Ag₂CaCl₄ [C2/m] by r²SCAN+D3(BJ) → energy of formation -1.54 eV/atom
Bi₂Te₃ (bismuth telluride) [R3m] by rVV10 (remark: without LO-TO splitting) → top optical phonon 135 cm-1; vs expt.: Bi2Te3 (R-3m): highest zone-centre phonon 137.6 cm⁻¹ (4 K, Raman scattering)
Rh3PtGa2 [P-3m1] by GGA-PBEsol → theoretical band gap 0.00 eV
RhCu [P4mm], keeping the PtCu lattice by HSE12 → density of states within about 0.2 eV of the Fermi level 0.602 states/eV per atom
ilmenite-type zinc metasilicate by HSE → theoretical smallest direct gap 6.153 eV
AgCuIn₂Te₄ [I-42m], -2% (001) biaxial strain by r²SCAN → energy relative to the unstrained cell 4.208 meV/atom, mean in-plane stress, positive in tension -1.070 GPa
Sr2AlNbO6 [Fm-3m], -0.5% biaxial strain in the (110) plane by DFT-LDA → theoretical smallest direct gap 3.028 eV
CsZnAs [P63/mmc] by DFT-LDA → elastic Debye temperature 232.5 K